Calculated properties

formula, space group, theory, volume [Å³/atom], measured
quartz-type BPO4, P3121, r²SCAN, 9.6, volume 9.48 Å³/atom (diffraction)